orthorhombic EuF3 / r2SCAN0 / computed smallest direct gap 6.61 eV
AgIO3 (Pca21, No. 29), on the r2SCAN+rVV10 structure / an optimally tuned hybrid with spin-orbit coupling / computed smallest direct gap 5.24 eV [experiment: band gap = 3.4 eV (approximate value)]
UB2 (P6/mmm, No. 191) / vdW-DF2 / volume 12.0 Å³ per atom [experiment: volume = 11.28 Å³/atom (diffraction)]
Pr2Te4O11 (C2/c, No. 15) / BEEF-vdW / formation energy per atom -1.83 eV/atom
C15 TaCo2 (Fd-3m, No. 227) / r2SCAN+rVV10 / a 6.733 Å [experiment: a = 6.72 Å (MgCu2 type (C15))]
Tl2TeBr6 (P4/mnc, No. 128) / vdW-DF-cx / volume 32.2 Å³ per atom [experiment: volume = 33.10 Å³/atom (diffraction)]
CdSiP2 chalcopyrite / MS2 / computed E_gap 1.64 eV [experiment: band gap = 2.2 eV (chalcopyrite, 0 K)]
orthorhombic CrAs / r2SCAN+rVV10 / energy of cohesion 3.81 eV/atom